- Ru5Ir2Si2Ge2 (P3m1): PET-OMat-S (machine-learned potential) volume 14.9 Å³/atom
- Zn6SSe2Te3 (Pm), -3% biaxial strain in the (001) plane: PBEsol volume 23.5 Å³/atom
- IrCo3Ag (R3m): BEEF-vdW volume 13.5 Å³/atom
- Au5FePtRu (Pmm2): PBEsol volume 15.7 Å³/atom
- Co7Ni3 (C2/m): r²SCAN volume 10.7 Å³/atom
- YCu2AlGa (I4mm), at 5 GPa: r²SCAN volume 16.3 Å³/atom
- CaSi4U (Pmma): SevenNet-0 (machine-learned potential) (remark: not the ground state) volume 19.2 Å³/atom
- GaTi6Zn (Pm-3): PBEsol volume 15.6 Å³/atom
- As3B4GaPSb (P1), at 12 GPa: PET-OMat-S (machine-learned potential) volume 14.5 Å³/atom
- Ba2Cr3LaO8 (P4/mmm): PBE+U volume 13.7 Å³/atom
- W2RuNi2Si4 (P3m1): HSE06 volume 14.6 Å³/atom
- hexagonal zinc telluride (P63mc): CHGNet 0.3.0 (machine-learned potential) volume 29.6 Å³/atom; vs experiment: volume = 27.59 Å³/atom (diffraction)
- Ir5MoSi4 (P4/mmm): MACE-MPA-0 (machine-learned potential) volume 13.5 Å³/atom
- MoNi2Ru2Si6Ta (Cm), +3% uniaxial strain along [001]: PBEsol volume 14.8 Å³/atom
- MgNOSc (Pbcm), at 4.5 GPa: r²SCAN volume 12.0 Å³/atom
- Cd4Se7TeZn4 (P3m1): PBEsol volume 25.8 Å³/atom